| crystal | space group | system | lab value | functional | remark | result |
|---|---|---|---|---|---|---|
| GeSSe | P3m1 | - | - | LDA | - | elastic tensor component C44 12.38 GPa; Poisson's ratio (Hill) 0.316 |
| Al₂Ru | Fm3̄m | - | Al2Ru (orthorhombic TiSi2 type, Fddd): Debye temperature 520 K (ceramic, from elastic constants, ultrasonic pulse echo) | PBEsol | - | elastic tensor component C44 41.28 GPa; Poisson's ratio (Hill) 0.358; longitudinal sound velocity vl (polycrystalline) 6.037 km/s; polycrystalline transverse sound velocity 2.837 km/s; elastic-constant Debye temperature TD 373.9 K |
| Ba2AgAuBi2 | P-6m2 | - | - | LDA | - | elastic tensor component C44 25.18 GPa; Poisson's ratio (Hill) 0.266; longitudinal sound velocity vl (polycrystalline) 3.025 km/s; polycrystalline transverse sound velocity 1.707 km/s; elastic-constant Debye temperature TD 180.6 K |
| wurtzite mercury selenide | - | - | HgSe (F-43m): Poisson's ratio 0.361 (isotropic average of measured elastic constants), Debye temperature 151 K (from elastic constants, 10 MHz pulse-echo elastic constants) | PBEsol | doubtful | elastic tensor component C44 11.26 GPa; Poisson's ratio (Hill) 0.383; longitudinal sound velocity vl (polycrystalline) 2.925 km/s; polycrystalline transverse sound velocity 1.273 km/s; elastic-constant Debye temperature TD 139.2 K |
| PtCd2 | Fm-3m | on the lattice of PtGa2 | - | PBE | - | elastic tensor component C44 0.72 GPa |
| ordered CdS₀.₅Se₀.₅ | P4̄m2 | - | - | MACE-MPA-0 (machine-learned potential) | - | elastic tensor component C44 20.94 GPa; Poisson's ratio (Hill) 0.363; longitudinal sound velocity vl (polycrystalline) 3.550 km/s; polycrystalline transverse sound velocity 1.646 km/s; elastic-constant Debye temperature TD 181.4 K |
| Pd | Fm-3m | - | C44 71.37 GPa (single crystal, 293 K, ultrasonic), Poisson's ratio 0.393 (polycrystal, static optical interferometry), longitudinal speed of sound 4540 m/s (fcc, 293 K), transverse speed of sound 2.005 km/s (cubic, 0 K), Debye temperature 271 K (calorimetric, limit T to 0 K) | revPBE | - | elastic tensor component C44 61.64 GPa; Poisson's ratio (Hill) 0.386; longitudinal sound velocity vl (polycrystalline) 4.233 km/s; polycrystalline transverse sound velocity 1.821 km/s; elastic-constant Debye temperature TD 245.5 K |
| FePd | R3̄m | - | - | MACE-MPA-0 (machine-learned potential) | - | elastic tensor component C44 54.04 GPa; Poisson's ratio (Hill) 0.327; longitudinal sound velocity vl (polycrystalline) 5.103 km/s; polycrystalline transverse sound velocity 2.589 km/s; elastic-constant Debye temperature TD 357.8 K |